First-principles data

At the PBEsol level, Sr3Sc2O5S [P4/mmm] (remark: without LO-TO splitting) shows a highest optical phonon frequency at Γ of 732 cm-1.
According to vdW-DF2, CsBrCl2 [R-3m] has a formation energy of -1.37 eV per atom.
According to LDA, rock-salt BaTe [Fm-3m] (+0.75% biaxial strain in the (001) plane) has a calculated bandgap energy of 1.76 eV.
According to TPSSh, Mg4HgO5 [I4/m] has a volume of 10.6 A^3/atom.
According to HSE06, Ag₇Sn [Fm3̄m] (+0.5% isotropic strain within the (111) plane) has a frequency of the lowest Γ-point optical mode (negative values denote imaginary frequencies) of 62.94 cm-1.
According to HSE06, CsPbIrH₆ [P3m1] (constrained to the RbPbIrH₆ lattice) has a calculated direct band gap of 3.295 eV.
At the vdW-DF2 level, AlCl₃ [R3̄] (at 3 gigapascals) shows a frequency of the lowest Γ-point optical mode (negative values denote imaginary frequencies) of 124.6 cm-1.
At the r2SCAN level, CdTiTeO₆ [P312] shows a frequency of the lowest Γ-point optical mode (negative values denote imaginary frequencies) of 89.51 cm-1.
At the optB88-vdW level, Y₂Mn₂CoRuGe₄ [C222] shows a mean density of states in a window of roughly ±0.2 eV centred on EF of 0.585 states/eV per atom, a spin polarisation near the Fermi level of 4.67 % and a largest local magnetic moment (spin contribution) of 2.741 Bohr magnetons.
According to r2SCAN, ScIn2GaN4 [C2/m] has an average nearest-neighbor distance at the 6-coordinate Ga site of 2.195 Å.
According to r2SCAN, PdNi2InSb [P3m1] (at 7.5 GPa) has a frequency of the lowest Γ-point optical mode (negative values denote imaginary frequencies) of 94.22 cm-1.
At the r2SCAN level, B-V₂O₅ (+3% isotropic strain within the (010) plane) shows an E_strain of 14.93 meV per atom and a half-trace of the in-plane stress tensor (compression negative) of 7.532 GPa.
At the PBEsol level, Hf₂InB₂ [Cmmm] (constrained to the Ti₂InB₂ lattice) shows a bulk resistivity at room temperature of 12.9 uOhm cm.
According to r2SCAN, BaAl2O4 [Ama2] (-1% biaxial strain in the (001) plane) (remark: without LO-TO splitting) has a highest optical phonon frequency at Γ of 962 cm-1.
At the PET-MAD-S 1.6 (machine-learned potential) level, GaTaO₄ [Cmmm] (remark: without LO-TO splitting) shows a highest optical phonon frequency at Γ of 824 cm-1.
According to PET-OMat-S+D3(BJ) (machine-learned potential), 2H-SnS₂ [P3̄m1] has a Tr(κL)/3 at 300 K of 9.523 W/m-K, a κ_lat ⊥ c at 300 K of 13.66 W/m-K, a phonon thermal conductivity along the c-axis at 300 K of 1.247 W/m-K and an isotopically pure lattice thermal conductivity κ_pure at 300 K, averaged over x, y and z of 9.734 W/m-K. Experimentally, SnS2 (P-3m1) has a thermal conductivity of 3.45 W/(m K) (nanostructure, 16 nm, in the basal plane, 295 K, microfabricated thermoelectric measurement platform).
According to LDA, SrCaMgAsP [Cmc2₁] has a hole effective mass mh* harmonically averaged over directions of 0.327 m0.
According to r2SCAN, MgCrF6 [R-3] has a crystal density of 3.286 g/cm3, a mean nearest-neighbor separation of 1.843 Å, an a-axis lattice constant of 5.023 Å, a lattice constant c of 13.20 Å and an average nearest-neighbor distance at the 6-coordinate Mg site of 1.982 Å. Experiment gives it a = 5.091 Å (LiSbF6 type).
According to rev-vdW-DF2, Sr₃MgCo₂O₆ [C2] (remark: not the ground state; doubtful: it includes the strain energy of another functional's geometry) has a formation energy of -2.17 eV per atom.
According to r2SCAN, HfTa₂TiN₂ [Pm] has a volume of 13.4 A^3/atom.
At the PBEsol level, HgZn₇Te₈ [P3m1] shows a me* of 0.06 m0.
At the r2SCAN level, Ga [R3̄m] (remark: without LO-TO splitting) shows a highest optical phonon frequency at Γ of 284 cm-1. As measured, Ga (Cmce) has a highest zone-centre phonon of 246 cm⁻¹ (Raman scattering).
According to LC-ωPBE, GaAlN₂ [P3m1] (+1.2% isotropic strain within the (101̄0) plane) has a calculated direct band gap of 9.392 eV.
According to PBEsol, CaPdAl₆ [P4/mmm] (-2.4% equibiaxial strain in (001), other strain components zero) has a frequency of the lowest Γ-point optical mode (negative values denote imaginary frequencies) of 112.8 cm-1.